Calculations on orthorhombic BrNZn2 (space group No. 33) with r2SCAN yield a volume of 18.0 Å³/atom.
With r2SCAN, we obtain for rhombohedral MoNaO6Ta (space group No. 146) a volume of 12.7 Å³/atom.
Calculations on orthorhombic Ca2PdSr (space group No. 63) with PBEsol yield a volume of 32.2 Å³/atom.
Calculations on cubic GaNbOs2 (space group No. 225) with r2SCAN yield a volume of 14.9 Å³/atom.
With PBE, we obtain for tetragonal Al2GaSc (space group No. 123) a volume of 17.2 Å³/atom.
Calculations on monoclinic Cu2Li4NiO5 (space group No. 12) with r2SCAN yield a volume of 8.8 Å³/atom.
Calculations on AgGaSe2 (space group P-4m2) with HSE06 yield a volume of 25.1 Å³/atom. In experiments on AgGaSe2 (I-42d), the volume is 24.42 Å³/atom (diffraction).
Calculations on monoclinic B14Ba6O27 (space group No. 5) with r2SCAN yield a volume of 13.8 Å³/atom.